Calculated properties

[PBE+D3(BJ)] rock-salt zinc(II) oxide: volumetric mass density = 6.827 g/cm³, average nearest-neighbor distance ⟨dNN⟩ = 2.147 Å, unit cell dimension a = 4.294 Å, closest interatomic contact involving zinc = 2.147 Å [experimental value: density = 6.91 g/cm³ (rock salt), a = 4.28 Å (rock-salt (NaCl), metastable, retained after pressure release, energy-dispersive X-ray diffraction)]
[GGA-PBEsol] SnO2 (Fd-3m): volumetric mass density = 2.894 g/cm³, average nearest-neighbor distance ⟨dNN⟩ = 1.915 Å, unit cell dimension a = 8.844 Å, mean bond length between the Sn site and its 4 nearest neighbours = 1.915 Å [experimental value: SnO2 (cassiterite (rutile type), P42/mnm): density = 6.8 g/cm³]
[GGA-PBEsol] orthorhombic Ga2La3Sr3O10 (Fmm2, no. 42): volumetric mass density = 6.301 g/cm³, average nearest-neighbor distance ⟨dNN⟩ = 2.083 Å, unit cell dimension a = 9.346 Å, b-axis length = 11.29 Å, c-axis length = 9.782 Å, mean bond length between the Sr site and its 8 nearest neighbours = 2.587 Å
[GGA-PBEsol] cubic NbCeBaNaO6 (F-43m, no. 216): volumetric mass density = 5.478 g/cm³, average nearest-neighbor distance ⟨dNN⟩ = 2.204 Å, unit cell dimension a = 8.403 Å, mean bond length between the Nb site and its 6 nearest neighbours = 1.981 Å
[GGA-PBE] CuAu-ordered AlGaN2 (P-4m2): volumetric mass density = 4.625 g/cm³, average nearest-neighbor distance ⟨dNN⟩ = 1.923 Å, unit cell dimension a = 3.168 Å, c-axis length = 4.462 Å, mean bond length between the Al site and its 4 nearest neighbours = 1.907 Å
[GGA-PBEsol] tetragonal InSc4YN6 (P4mm, no. 99): volumetric mass density = 5.389 g/cm³, average nearest-neighbor distance ⟨dNN⟩ = 2.216 Å, unit cell dimension a = 3.233 Å, c-axis length = 13.78 Å, mean bond length between the In site and its 6 nearest neighbours = 2.344 Å
[GGA-PBE] CuAu-ordered GaP0.5As0.5: volumetric mass density = 4.580 g/cm³, average nearest-neighbor distance ⟨dNN⟩ = 2.421 Å, unit cell dimension a = 3.979 Å, c-axis length = 5.618 Å, mean bond length between the Ga site and its 4 nearest neighbours = 2.436 Å
[GGA-PBEsol] rock-salt TaC (Fm-3m): volumetric mass density = 14.61 g/cm³, average nearest-neighbor distance ⟨dNN⟩ = 2.222 Å, unit cell dimension a = 4.443 Å, mean bond length between the Ta site and its 6 nearest neighbours = 2.222 Å [experimental value: density = 14.5 g/cm³ (cubic, 293 K), a = 4.456 Å]
[GGA-PBEsol] orthorhombic TaHfSi2 (Immm, no. 71): volumetric mass density = 10.64 g/cm³, average nearest-neighbor distance ⟨dNN⟩ = 2.623 Å, unit cell dimension a = 3.682 Å, b-axis length = 4.683 Å, c-axis length = 7.521 Å, mean bond length between the Hf site and its 12 nearest neighbours = 2.872 Å
[GGA-PBE] trigonal ordered Cd0.25Hg0.75S0.5Se0.5 (P3m1, no. 156): volumetric mass density = 6.793 g/cm³, average nearest-neighbor distance ⟨dNN⟩ = 2.634 Å, unit cell dimension a = 4.324 Å, c-axis length = 14.14 Å, mean bond length between the Hg site and its 4 nearest neighbours = 2.659 Å
[GGA-PBEsol] orthorhombic Ge2ZrSiO6 (Pmm2, no. 25): volumetric mass density = 4.932 g/cm³, average nearest-neighbor distance ⟨dNN⟩ = 1.858 Å, unit cell dimension a = 3.808 Å, b-axis length = 7.161 Å, c-axis length = 4.453 Å, average distance from the Si site to its first coordination shell = 1.603 Å
[GGA-PBEsol] hexagonal Pd5La (P6/mmm, no. 191): volumetric mass density = 10.36 g/cm³, average nearest-neighbor distance ⟨dNN⟩ = 2.731 Å, unit cell dimension a = 5.299 Å, c-axis length = 4.425 Å, mean bond length between the La site and its 18 nearest neighbours = 3.321 Å [experimental value: a = 5.3, c = 4.431 Å (diffraction)]
[GGA-PBE] cubic trivanadium silicide, (001) in-plane biaxial strain of +1%: volumetric mass density = 5.726 g/cm³, average nearest-neighbor distance ⟨dNN⟩ = 2.402 Å, shortest bond length from V to its first coordination sphere = 2.326 Å, longest V bond length in the first coordination shell = 2.908 Å, strain component in the direction normal to (001) = -1.088 % [experimental value: unstrained V3Si (A15, Pm-3n): density = 5.7 g/cm³]
[GGA-PBE] orthorhombic Ir2HfWO8 (Pmmm, no. 47): volumetric mass density = 10.41 g/cm³, average nearest-neighbor distance ⟨dNN⟩ = 2.010 Å, unit cell dimension a = 3.153 Å, b-axis length = 6.615 Å, c-axis length = 6.689 Å, mean bond length between the Hf site and its 6 nearest neighbours = 2.065 Å
[GGA-PBE] cubic VCr4CuS8 (F-43m, no. 216), (001) in-plane biaxial strain of -1.5% (remark: not the ground state): volumetric mass density = 3.949 g/cm³, average nearest-neighbor distance ⟨dNN⟩ = 2.312 Å, shortest bond length from Cr to its first coordination sphere = 2.359 Å, longest Cr bond length in the first coordination shell = 2.446 Å, strain component in the direction normal to (001) = 1.513 %
[r²SCAN] tetragonal ditantalum boride (I4/mcm, no. 140): volumetric mass density = 15.15 g/cm³, average nearest-neighbor distance ⟨dNN⟩ = 2.463 Å, unit cell dimension a = 5.793 Å, c-axis length = 4.868 Å, mean bond length between the Ta site and its 15 nearest neighbours = 2.858 Å [experimental value: density = 15.16 g/cm³ (X-ray), a = 5.778 Å (tetragonal)]
[GGA-PBE] monoclinic GeHf5N8 (Pm, no. 6): volumetric mass density = 8.150 g/cm³, average nearest-neighbor distance ⟨dNN⟩ = 2.013 Å, unit cell dimension a = 8.111 Å, b-axis length = 3.514 Å, c-axis length = 8.610 Å, angle between the a and c axes of the conventional cell = 116.6 deg
[GGA-PBEsol] trigonal SnSi2C3 (P3m1, no. 156): volumetric mass density = 4.804 g/cm³, average nearest-neighbor distance ⟨dNN⟩ = 1.918 Å, unit cell dimension a = 3.244 Å, c-axis length = 7.998 Å, mean bond length between the Sn site and its 4 nearest neighbours = 2.100 Å
[GGA-PBE] Cu3Au-type InNi3: volumetric mass density = 9.201 g/cm³, average nearest-neighbor distance ⟨dNN⟩ = 2.648 Å, unit cell dimension a = 3.744 Å, mean bond length between the Ni site and its 12 nearest neighbours = 2.648 Å [experimental value: a = 3.75 Å (powder)]
[GGA-PBEsol] fluorite-type platinum dialuminide (Fm-3m, no. 225): volumetric mass density = 8.035 g/cm³, average nearest-neighbor distance ⟨dNN⟩ = 2.557 Å, unit cell dimension a = 5.905 Å, mean bond length between the Al site and its 4 nearest neighbours = 2.557 Å [experimental value: density = 7.963 g/cm³ (X-ray), a = 5.92 Å (cF12)]
[GGA-PBE] hexagonal Nb2VN3 (P-62m, no. 189): volumetric mass density = 7.673 g/cm³, average nearest-neighbor distance ⟨dNN⟩ = 2.140 Å, unit cell dimension a = 5.063 Å, c-axis length = 5.434 Å, mean bond length between the V site and its 6 nearest neighbours = 2.125 Å
[GGA-PBEsol] rhombohedral GaYO3 (R32, no. 155): volumetric mass density = 5.730 g/cm³, average nearest-neighbor distance ⟨dNN⟩ = 2.062 Å, unit cell dimension a = 5.395 Å, c-axis length = 14.25 Å, mean bond length between the Ga site and its 6 nearest neighbours = 2.050 Å
[GGA-PBE] PbMg2SSe2 (P-3m1): volumetric mass density = 5.414 g/cm³, average nearest-neighbor distance ⟨dNN⟩ = 2.786 Å, unit cell dimension a = 3.973 Å, c-axis length = 10.00 Å, mean bond length between the Mg site and its 6 nearest neighbours = 2.735 Å
[GGA-PBE] orthorhombic Cu6WZr (Pmm2, no. 25): volumetric mass density = 9.911 g/cm³, average nearest-neighbor distance ⟨dNN⟩ = 2.578 Å, unit cell dimension a = 4.323 Å, b-axis length = 5.726 Å, c-axis length = 4.442 Å, mean bond length between the W site and its 12 nearest neighbours = 2.656 Å